| Crystal | Space group | Method | ΔHf [eV/atom] | measured |
|---|---|---|---|---|
| SnGeO4 | #113 | r²SCAN | -1.80 | - |
| Gd3Au2In3 | #189 | r2SCAN+rVV10 | -0.74 | - |
| B2 YRh | Pm-3m | r²SCAN | -0.87 | formation enthalpy -0.789 eV/atom |
| Cu2HgSnTe4 | I-42m | GGA-PBEsol | -0.11 | - |
| ZrTi2Ni9 | #166 | r²SCAN | -0.44 | - |
| CoAs2O6 | #162 | HSE | -1.34 | - |
| Pb8Zr7VO24 | Pm-3m | r2SCANh | -2.58 | - |
| LaScGa | #129 | r2SCAN+rVV10 | -0.54 | - |
| SnXe7I8F56 | #12 | r2SCAN+rVV10 | -1.48 | - |
| SrCdBi2 | #129 | r2SCAN+rVV10 | -0.59 | - |
| TaAlB4 | #191 | GGA-PBEsol | -0.40 | - |
| Y2CoGe6 | Fm-3m | r²SCAN | -0.23 | - |
| As3Se4 | #12 | r2SCAN+rVV10 | -0.01 | - |
| ZnSiF6 | #148 | r2SCAN+rVV10 | -3.15 | - |
| PaMnGe | #12 | r²SCAN | -0.36 | - |
| Ag2HgO2 | P43212 | r²SCAN | -0.27 | - |
| RbHgSb | P63/mmc | r2SCAN+rVV10 | -0.46 | - |
| BaMg3Pb9 | #12 | r²SCAN | -0.17 | - |
| Ca2Ir | #225 | r²SCAN | -0.23 | - |
| β-BiFeO3 | - | r2SCAN+U+rVV10 | -1.54 | - |
| cuspidine-type Gd4Ga2O9 | - | r²SCAN | -3.19 | - |
| In4GeS4 | #205 | r²SCAN | -0.64 | - |
| KAg3Te2 | #2 | r2SCAN+rVV10 | -0.44 | - |
| FeAl31O48 | R3 | r²SCAN | -3.25 | - |